{"formula": "indium gallium zinc oxide", "sg": "#160", "case": "(0001)-plane biaxial strain: +2.4%", "xc": "DFT-PBE", "mean atomic volume [A^3/atom]": 12.5}
{"formula": "MgGeSb2", "sg": "#33", "case": "(001)-plane biaxial strain: +1%", "xc": "PET-OMat-S+D3(BJ) (machine-learned potential)", "mean atomic volume [A^3/atom]": 31.6}
{"formula": "GdTiGe", "sg": "I4/mmm", "case": "-1% biaxial strain in the (001) plane", "xc": "DFT-PBEsol", "mean atomic volume [A^3/atom]": 20.4, "expt.": "unstrained GdTiGe (I4/mmm): volume = 21.33 Å³/atom (diffraction)"}
{"formula": "CdMn2Te3", "sg": "#156", "case": "uniaxial strain ε = +2% along [0001]", "xc": "DFT-PBE", "mean atomic volume [A^3/atom]": 25.7}